Task: estimate the DFT (LDA) result for hexagonal CaCuAs (P-6m2).
Answer: Debye temperature derived from elastic moduli 370.4 K

Task: estimate the DFT-r2SCAN result for triclinic Mg2MnN3 (P-1) (-3% uniaxial strain along [001], other dimensions held).
Answer: magnetic moment per atom 0.00 μ_B/atom

Q: What does HSE06+D3(BJ) give for monoclinic InAlTeSe2 (Cm)?
A: The conduction-band effective mass is 0.15 m0.

Task: estimate the DFT-PBEsol result for trigonal Pb3Zn3Se5Te (P3m1).
Answer: cell volume per atom 30.1 Å³ per atom

Q: What does mBEEF give for tetragonal CsNa2SbSe4 (I-42m) (+0.8% uniaxial strain along [100])?
A: The conduction-band effective mass is 1.06 m0.

Q: What does MACE-MPA-0 (machine-learned potential) give for tetragonal rutile VO2 (-1.5% uniaxial strain along [110])?
A: The strain energy is 2.225 meV/atom and the σ (uniaxial, tension positive) is -4.596 GPa.

Task: estimate the optPBE-vdW result for tetragonal YbLa2O4I (P4/mmm).
Answer: DOS within ~0.2 eV of EF 0.689 states/eV per atom

Task: estimate the rev-vdW-DF2 result for monoclinic ZnHg2S2Se (C2).
Answer: E_f -0.35 eV atom⁻¹

Task: estimate the EAM (force field) result for tetragonal W4Ni (I4/m).
Answer: GH 118.9 GPa, Hill Young's modulus EH 303.7 GPa, elastic modulus C11 370.0 GPa, elastic modulus C12 138.1 GPa, elastic modulus C13 157.1 GPa and elastic modulus C33 405.8 GPa

Task: estimate the DFT-r2SCAN result for TaSn2 (P6222).
Answer: cell volume per atom 20.5 Å³ per atom
Experimentally, TaSn2 (Fddd) has a volume of 22.04 Å³/atom (diffraction).

Q: What does HISS give for MnRu2As (P4/mmm) (spins up-up-down)?
A: The calculated E_gap is 0.00 eV.

Q: What does HSEsol give for triclinic C10H2F4O2Se (P-1)?
A: The conduction-band effective mass is 1.05 m0.

Task: estimate the DFT-r2SCAN result for monoclinic Sc4TiAsTe2 (P2/m) (remark: not the ground state).
Answer: aggregate compressional wave velocity VP 4.337 km s⁻¹, shear sound speed (polycrystalline) 2.224 km s⁻¹ and Debye temperature derived from elastic moduli 256.9 K

Q: What does SCAN give for Li2HCl (R-3m) (+3% biaxial strain in the (0001) plane)?
A: The calculated direct gap Eg,dir is 4.513 eV.

Task: estimate the MACE-MPA-0+D3(BJ) (machine-learned potential) result for orthorhombic RbTe (Pbam).
Answer: cell volume per atom 39.4 Å³ per atom

Q: What does PBEsol+D3 give for trigonal CsLiGeF6 (P312)?
A: The E_f is -3.00 eV atom⁻¹.

Q: What does DFT-HSE06 give for rhombohedral Ta5C3P2 (R-3m) (+3% uniaxial strain along [0001])?
A: The DOS within ~0.2 eV of EF is 0.220 states/eV per atom.

Task: estimate the DFT-PBEsol result for U2RuGa8 (P4/mmm) (+0.8% uniaxial strain along [001]) (remark: not the ground state).
Answer: DOS within ~0.4 eV of EF 1.171 states/eV per atom, spin polarisation in the vicinity of the Fermi level 35.04 %, strain energy 0.388 meV/atom and σ (uniaxial, tension positive) 1.028 GPa

Q: What does DFT-r2SCAN give for Li6PO5Cl (F-43m)?
A: The E_f is -2.42 eV atom⁻¹.

Q: What does DFT-PBEsol give for orthorhombic MgZn4O5 (Immm)?
A: The GH is 77.15 GPa, the Hill Young's modulus EH is 202.7 GPa, the Voigt-Reuss-Hill Poisson ratio ν_VRH is 0.314, the aggregate compressional wave velocity VP is 6.730 km s⁻¹ and the shear sound speed (polycrystalline) is 3.506 km s⁻¹.

Q: What does PET-OMat-S (machine-learned potential) give for tetragonal Rh8Cu (I4/mmm)?
A: The elastic modulus C44 is 143.6 GPa, the Voigt-Reuss-Hill Poisson ratio ν_VRH is 0.280, the aggregate compressional wave velocity VP is 5.685 km s⁻¹, the shear sound speed (polycrystalline) is 3.142 km s⁻¹ and the Debye temperature derived from elastic moduli is 433.8 K.

Task: estimate the rev-vdW-DF2 result for trigonal Sn3Si5C8 (P3m1) (at 1.5 GPa).
Answer: cell volume per atom 13.0 Å³ per atom

Task: estimate the DFT-PBEsol result for VIr4Pd3 (I4/mmm) (on the lattice of VIr4Ni3).
Answer: bulk elastic modulus 495 GPa

Task: estimate the DFT-PBEsol result for rhombohedral Ir3In4 (R-3m).
Answer: calculated E_gap 0.00 eV